Computed values

PET-OMat-S (machine-learned potential) predicts that Zr₇Mo intermetallic (P4/mmm) has a volume per atom of 22 Å³ per atom.
SCAN gives LuSi (lutetium monosilicide) (Cmcm) a volume per atom of 20 Å³ per atom.
PET-OMAD-S (machine-learned potential) gives Hf₅TiS₆ (hafnium titanium sulfide) (P-62m) a transverse acoustic velocity v_T in polycrystalline form of 3.284 km s⁻¹ and a Debye temperature Θ_D from the average sound velocity of 426.8 K.
r2SCAN gives HfSn₃O₈ (hafnium tin oxide) (Pmmm) (remark: without LO-TO splitting) an ω_max(Γ) of 783 cm-1.
PBEsol predicts that MoAuAl intermetallic (I4mm) has a bulk modulus B_0 of 189 GPa.
HSE06 predicts that Mg₄Zn₃HgAs₄ (magnesium zinc mercury arsenide) (P1) has a theoretical VBM–CBM gap of 0.4 eV.
PBEsol gives Zn₄SSeTe₂ (Cm) (+3% uniaxial strain parallel to [010]) a strain-induced change in total energy of 4.669 meV per atom and a uniaxial stress (tension positive) of 2.027 GPa.
PBEsol gives LaTiPt₂Al intermetallic (I-4m2) a ΔH_f of -1.0 eV/atom.
PBEsol+D3 gives CsRb₂Au₃P₂ (cesium rubidium gold phosphide) (R-3m) (remark: doubtful: it includes the strain energy of another functional's geometry) a ΔH_f of -0.4 eV/atom.
PBEsol predicts that Pd₃Pt₃Ag₂ intermetallic (C2/m) has a transverse acoustic velocity v_T in polycrystalline form of 2.103 km s⁻¹ and a Debye temperature Θ_D from the average sound velocity of 284.9 K.
As measured, GdNi2 (Fd-3m) has a = 7.2 Å (C15 Laves (MgCu2 type)). PBEsol predicts that GdNi₂ intermetallic (Fd-3m) has a crystal density of 10.30 g/cm^3, a mean NN distance of 2.646 Å, an a of 7.076 Å and an avg. NN distance at the Ni site (6 neighbors) of 2.502 Å.
When KGaO2 (Pbca) is measured, the volume is 15.07 Å³/atom (diffraction). r2SCAN gives KGaO₂ (potassium metagallate) (I-42d) a volume per atom of 15 Å³ per atom.